DFT results

SrCa3O4 (Cmmm)
functional: DFT (r2SCAN)
calculated min. direct gap: 4.01 eV

AgCrP2Se6 (C2/c)
functional: hybrid DFT (HSE06)
calculated min. direct gap: 1.60 eV

Ti5Zn4PbO16 (Cm, No. 8)
functional: r2SCANh
calculated min. direct gap: 3.05 eV
calculated band gap with SOC: 3.03 eV
mass density: 5.50 g/cc
E_hull (compound itself excluded from the hull): 83 meV atom⁻¹

CuPbO2 (Imma, No. 74)
functional: DFT (r2SCAN)
calculated min. direct gap: 1.17 eV

Ga2MgTe2S2 (R-3m, No. 166)
functional: HSE06+D3
calculated min. direct gap: 2.82 eV
calculated band gap with SOC: 1.78 eV
mass density: 4.64 g/cc
E_hull (compound itself excluded from the hull): 8 meV atom⁻¹

In2Zn5Ba3O11 (F-43m, No. 216)
functional: hybrid DFT (HSE06)
calculated min. direct gap: 3.41 eV
calculated band gap with SOC: 3.40 eV
mass density: 6.36 g/cc
E_hull (compound itself excluded from the hull): -6 meV atom⁻¹

Pt3Ta2Se8 (Pbam, No. 55)
functional: hybrid DFT (HSE06)
calculated min. direct gap: 1.22 eV
calculated band gap with SOC: 1.08 eV

BiSiSe3 (P-31m, No. 162)
functional: HSE06+D3
calculated min. direct gap: 1.16 eV
calculated band gap with SOC: 0.48 eV
mass density: 6.11 g/cc
E_hull (compound itself excluded from the hull): -18 meV atom⁻¹

Sr2SiS4 (P21/m)
functional: hybrid DFT (HSE06)
calculated min. direct gap: 4.11 eV
observed: band gap = 4.35 eV (monoclinic P21/m, powder, diffuse reflectance)

Zn4Cu5Te3O18 (C2/c, No. 15)
functional: DFT (r2SCAN)
calculated min. direct gap: 0.79 eV

ReInSrO6 (P-31c, No. 163)
functional: hybrid DFT (HSE06)
calculated min. direct gap: 3.05 eV

TaCuO3 (C2/m, No. 12)
functional: HSEsol
calculated min. direct gap: 3.00 eV
calculated band gap with SOC: 2.91 eV
mass density: 7.10 g/cc
E_hull (compound itself excluded from the hull): 30 meV atom⁻¹
observed: TaCuO3 (R-3c): band gap = 2.23 eV (powder, diffuse reflectance)

ScMg2SbO6 (R3, No. 146)
functional: hybrid DFT (HSE06)
calculated min. direct gap: 5.90 eV
mass density: 4.73 g/cc
E_hull (compound itself excluded from the hull): -5 meV atom⁻¹

HgCd4S5 (R3m)
functional: hybrid DFT (HSE06)
calculated min. direct gap: 1.51 eV
calculated band gap with SOC: 1.50 eV

PdMgF6 (R-3, No. 148)
functional: PBE0
calculated min. direct gap: 5.06 eV
mass density: 4.02 g/cc
E_hull (compound itself excluded from the hull): -82 meV atom⁻¹
observed: density = 4.21 g/cm³ (LiSbF6 type, X-ray)

GaZnAgS3 (C222_1, No. 20)
functional: hybrid DFT (HSE06)
calculated min. direct gap: 2.40 eV
calculated band gap with SOC: 2.39 eV
mass density: 4.45 g/cc
E_hull (compound itself excluded from the hull): 13 meV atom⁻¹

Gd3GaO6 (Cmc21)
functional: hybrid DFT (HSE06)
calculated min. direct gap: 5.43 eV

CuSbF6 (Fm-3m, No. 225)
functional: hybrid DFT (HSE06)
calculated min. direct gap: 1.50 eV
mass density: 3.53 g/cc
E_hull (compound itself excluded from the hull): 69 meV atom⁻¹

K2TeSe2 (Cmc2_1, No. 36)
functional: hybrid DFT (HSE06)
calculated min. direct gap: 1.47 eV

arsenopyrite (FeAsS)
functional: r2SCAN+rVV10
calculated min. direct gap: 1.01 eV
observed: band gap = 0.78 eV

AgCdInSe3 (Cm)
functional: hybrid DFT (HSE06)
calculated min. direct gap: 0.74 eV

Ba3SeO6 (C2/m, No. 12)
functional: hybrid DFT (HSE06)
calculated min. direct gap: 4.68 eV

scheelite-type RuKO4
functional: hybrid DFT (HSE06)
calculated min. direct gap: 1.79 eV
mass density: 3.20 g/cc
E_hull (compound itself excluded from the hull): 24 meV atom⁻¹
observed: density = 3.32 g/cm³

SnGeSe2 (Pmc2_1, No. 26)
functional: hybrid DFT (HSE06)
calculated min. direct gap: 1.48 eV
calculated band gap with SOC: 1.10 eV

Sr3GeS4 (R3m)
functional: hybrid DFT (HSE06)
calculated min. direct gap: 1.91 eV
calculated band gap with SOC: 1.91 eV

Mg2BaO3 (Immm, No. 71)
functional: hybrid DFT (HSE06)
calculated min. direct gap: 4.93 eV
mass density: 4.92 g/cc
E_hull (compound itself excluded from the hull): 47 meV atom⁻¹

orthorhombic CrVO4 (Cmcm)
functional: hybrid DFT (HSE06)
calculated min. direct gap: 4.13 eV
mass density: 4.01 g/cc
E_hull (compound itself excluded from the hull): 12 meV atom⁻¹

AlBi2S4Cl (C2/m, No. 12)
functional: HSE06+D3
calculated min. direct gap: 2.43 eV
calculated band gap with SOC: 2.14 eV
mass density: 6.04 g/cc
E_hull (compound itself excluded from the hull): 4 meV atom⁻¹

MgY2S4 (Pnma, No. 62)
functional: hybrid DFT (HSE06)
calculated min. direct gap: 3.51 eV

Al3CuP2Se2 (P-4m2, No. 115)
functional: hybrid DFT (HSE06)
calculated min. direct gap: 1.90 eV
calculated band gap with SOC: 1.86 eV

AlSbSe3 (Cmc21)
functional: hybrid DFT (HSE06)
calculated min. direct gap: 2.15 eV

Sr3Ga3NbSi2O14 (P321)
functional: hybrid DFT (HSE06)
calculated min. direct gap: 5.43 eV
calculated band gap with SOC: 5.34 eV